Within hybrid DFT (HSE06), In₃Rb₆As₅ in Cmce is found to have a calculated minimum direct band gap of 1.11 eV.
Within r²SCAN+rVV10, Cd₄SiAs₄ in P2₁ (spin polarisation off) is found to have a calculated minimum direct band gap of 0.06 eV.
Be₂La₂SiO₇ in C2/c was studied in hybrid DFT (HSE06), where its calculated minimum direct band gap equals 6.03 eV, its calculated band gap with SOC equals 5.93 eV, its mass density equals 5.28 g/cm³ and its formation energy ΔE_cp relative to the most competing phases equals 32 meV per atom.
Within r²SCAN+rVV10, Sr₂Ba₂AsPH₂ in P2₁ is found to have a calculated minimum direct band gap of 1.80 eV.
Cd₂Te₃O₈ in C2/c was studied in hybrid DFT (HSE06), where its calculated minimum direct band gap equals 4.74 eV.
OsAs₂P₂ in P2₁/c was studied in hybrid DFT (HSE06), where its calculated minimum direct band gap equals 1.09 eV.
Within hybrid DFT (HSE06), CuCrTiS4 in P4122 is found to have a calculated minimum direct band gap of 0.62 eV.
Within hybrid DFT (HSE06), Ge₅Sb₂Te₈ in P-3m1 is found to have a calculated minimum direct band gap of 0.52 eV.
Ga₂HgSiAs₄ in I-42m was studied in hybrid DFT (HSE06), where its calculated minimum direct band gap equals 0.88 eV, its calculated band gap with SOC equals 0.78 eV, its mass density equals 5.91 g/cm³ and its formation energy ΔE_cp relative to the most competing phases equals 15 meV per atom.
Within r²SCAN+rVV10, Si₂B₁₁As in Cm is found to have a calculated minimum direct band gap of 2.42 eV.
MgB₂N₂ in R-3m was studied in hybrid DFT (HSE06), where its calculated minimum direct band gap equals 5.61 eV.
Within hybrid DFT (HSE06), GeSiO4 in I-4 is found to have a calculated minimum direct band gap of 6.83 eV, a calculated band gap with SOC of 6.78 eV, a mass density of 2.91 g/cm³ and a formation energy ΔE_cp relative to the most competing phases of 15 meV per atom.
Within r²SCAN+U, NiMg₂O₄ in Imma is found to have a calculated minimum direct band gap of 1.02 eV.
CsLi₁₁B₂P₆O₁₆ in Imm2 was studied in hybrid DFT (HSE06), where its calculated minimum direct band gap equals 0.63 eV and its calculated band gap with SOC equals 0.55 eV.
Within hybrid DFT (HSE06), LuNaF₄ in Pnma is found to have a calculated minimum direct band gap of 9.64 eV.
MoO3 in Ama2 was studied in hybrid DFT (HSE06), where its calculated minimum direct band gap equals 4.58 eV and its calculated band gap with SOC equals 3.49 eV. In experiments on MoO3 (Pnma), the band gap is 2.8 eV (powder, diffuse reflectance). In experiments on MoO3 (orthorhombic alpha-MoO3, Pnma), the smallest direct gap is 3.2 eV (nanostructure, diffuse reflectance spectroscopy).
Within r²SCAN+rVV10, InGeS3 in P-31m is found to have a calculated minimum direct band gap of 2.13 eV.
ZnPt2O3 in I-4m2 was studied in hybrid DFT (HSE06), where its calculated minimum direct band gap equals 1.77 eV.
ScCdCuTl₂Te₄ in Cm was studied in hybrid DFT (HSE06), where its calculated minimum direct band gap equals 1.47 eV.
Within hybrid DFT (HSE06), BiMg₂CsSe in Cmcm is found to have a calculated minimum direct band gap of 2.25 eV.
SnIrO4 in Cmmm was studied in hybrid DFT (HSE06), where its calculated minimum direct band gap equals 1.12 eV.
Within hybrid DFT (HSE06), Al₃GaAs₄ in P-43m is found to have a calculated minimum direct band gap of 2.07 eV, a mass density of 4.08 g/cm³ and a formation energy ΔE_cp relative to the most competing phases of 3 meV per atom. In experiments on Ga0.25Al0.75As (alloy, F-43m), the smallest direct gap is 2.42 eV (300 K, Schottky barrier photoresponse).
Within hybrid DFT (HSE06), Cs3Rb6Tl3Re12Te29Se in R3 is found to have a calculated minimum direct band gap of 1.80 eV.
Within hybrid DFT (HSE06), Zn₃HgTe₄ in I-42m is found to have a calculated minimum direct band gap of 1.63 eV and a calculated band gap with SOC of 1.33 eV.